| Compound | Space group | expt. | Theory | Remark | Result |
|---|---|---|---|---|---|
| RbEuI3 | Cmcm | - | r2SCAN+rVV10 | - | theoretical VBM–CBM gap 1.06 eV |
| Cr2VTe4 | C2/m | - | DFT-r2SCAN | - | elastic stiffness C44 37.9 GPa; elastic stiffness C55 31.9 GPa; elastic stiffness C66 34.4 GPa; elastic stiffness C15 -10.1 GPa; elastic stiffness C25 6.6 GPa; elastic stiffness C35 6.4 GPa |
| CuMg2WO6 | P21/c | - | r2SCAN shifted to the HSE06 gap | - | photon energy at which the direct absorption coefficient reaches 1 μm⁻¹ 3.49 eV; theoretical absorption edge offset above Eg 0.05 eV; photon energy at which the direct absorption coefficient reaches 10 μm⁻¹ 3.53 eV; direct contribution to the absorption coefficient at 589 nm 0.00 per μm; ideal solar cell efficiency for a 0.5 μm thick absorber with direct absorption only 1.2 % |
| Cd2OS | Cmc21 | - | DFT-r2SCAN | - | average partial charge on cadmium by Bader partitioning 1.10 e; average partial charge on oxygen by Bader partitioning -1.21 e; average partial charge on sulfur by Bader partitioning -0.99 e |
| orthorhombic chromium diarsenide (CrAs2) | Pnnm | - | DFT-r2SCAN | - | enthalpy of formation -0.28 eV/atom |
| tetragonal YCu2GaGe | P4/nmm | - | DFT-r2SCAN | - | average partial charge on yttrium by Bader partitioning 1.73 e; average partial charge on copper by Bader partitioning -0.44 e; average partial charge on gallium by Bader partitioning -0.12 e; average partial charge on germanium by Bader partitioning -0.72 e |
| tetragonal DyCoGa5 | P4/mmm | - | DFT-r2SCAN | metallic, and in good metals electrons carry most of the heat | κe (Wiedemann–Franz, 300 K) 53 W/mK; bulk/shear modulus ratio 1.57; speed of longitudinal sound waves 4.76 km/s; transverse acoustic velocity 2.79 km/s; average sound speed v_avg 3.09 km/s; Debye temperature TD 359 K; minimum lattice thermal conductivity κ_min 0.88 W/mK |
| triclinic TlAuBr6 | P-1 | - | r2SCAN+rVV10 shifted to the HSE06 gap | - | refractive index n (λ → ∞) 2.41; ε_inf 5.80; index of refraction at 589 nm 2.94; birefringence Δn at long wavelengths 0.805; birefringence (λ = 589 nm) 1.476; photon energy at which the direct absorption coefficient reaches 1 μm⁻¹ 2.23 eV |
| hexagonal La2Pd6As3 | P-62m | - | DFT-r2SCAN | - | interband ε2 averaged over 800–2500 nm 34 |
| SrCaNi4Ge2 | P-6m2 | - | DFT-r2SCAN | - | mean atomic volume 18.2 Å^3/atom |
| AgPtBr2F4 | C2/m | - | DFT-r2SCAN | - | R(450 nm) 19 %; R(550 nm) 22 %; R(633 nm) 26 %; R(650 nm) 25 % |
| monoclinic C5H3NO5 | C2/c | - | r2SCAN+rVV10 | - | NN H–O separation 1.02 angstrom; NN C–H separation 1.08 angstrom; NN C–O separation 1.23 angstrom; NN O–N separation 1.23 angstrom |
| tetragonal Y3NiPd2 | P4/mmm | - | DFT-r2SCAN | - | bare intraband plasma frequency ħω_p 5.98 eV; lowest plasmon energy ħω_pl 11.41 eV; plasmonic figure of merit −ε′/ε″ at 633 nm 0.51; solar absorptance at zero transmittance 40 %; luminous transmittance of a 10 nm thick film 45 %; spectral width of the indefinite-permittivity range 0.00 eV |
| rhombohedral BaSrPtSi | R3m | - | r2SCAN+rVV10 | - | volume-specific absorption cross-section σ_abs/V of a small sphere in H₂O (400–700 nm) 41 μm²/μm³; volume-specific absorption cross-section σ_abs/V of a small sphere in H₂O (700–1350 nm) 7.5 μm²/μm³ |
| monoclinic CaCrO(PO4) | C2/c | - | r2SCAN+U | - | average partial charge on calcium by Bader partitioning 1.64 e; average partial charge on chromium by Bader partitioning 1.93 e; average partial charge on phosphorus by Bader partitioning 3.87 e; average partial charge on oxygen by Bader partitioning -1.49 e |
| monoclinic KSmP4O12 | C2/c | - | DFT-r2SCAN | 4f levels left out | slope of Eg versus pressure 128 meV/GPa; theoretical hydrostatic deformation potential of the gap (dE_g/dlnV) -4.22 eV; theoretical direct-gap volume deformation potential aV -4.22 eV; bulk modulus −V(∂P/∂V) 33.0 GPa |
| rhombohedral In2SnBr6 | R3 | - | r2SCAN with spin–orbit coupling | - | valence-band spin splitting 21 meV; magnitude of the conduction-band spin splitting 0.00 meV |
| monoclinic MnSnSbO6 | C2/c | - | DFT-HSE06 | - | theoretical VBM–CBM gap 2.22 eV |
| Cu2NiSn | Pmmn | Cu2NiSn (alloy, Fm-3m): formation enthalpy -56.39 kJ/mol (298 K, tin solution drop calorimetry) | DFT-r2SCAN | - | enthalpy of formation -0.02 eV/atom |
| orthorhombic TiCu5 | Cmmm | - | DFT-r2SCAN | - | mean atomic volume 12.3 Å^3/atom |
| orthorhombic Sc6NbIn5 | Cmmm | - | DFT-r2SCAN | - | average Bader volume of Sc 13.0 Å^3; average Bader volume of Nb 29.0 Å^3; average Bader volume of In 31.3 Å^3 |
| monoclinic Ba4B8TeO19 | Cc | - | r2SCAN with spin–orbit coupling | - | valence-band spin splitting 2 meV; magnitude of the conduction-band spin splitting 0.00 meV |
| orthorhombic HfPdGa2 | Pnma | - | DFT-r2SCAN | - | number of 5d electrons per hafnium atom in filled states 3.0; DOS-weighted average of E − EF over occupied Hf 5d states -2.76 eV; number of 4d electrons per palladium atom in filled states 9.2; DOS-weighted average of E − EF over occupied Pd 4d states -4.06 eV; number of 4s electrons per gallium atom in filled states 1.0; DOS-weighted average of E − EF over occupied Ga 4s states -7.51 eV |
| Pd2Ag5Au2 | P-1 | - | DFT-r2SCAN | - | real part of the dielectric function at 633 nm -8.3; imaginary dielectric function ε2(633 nm) 11 |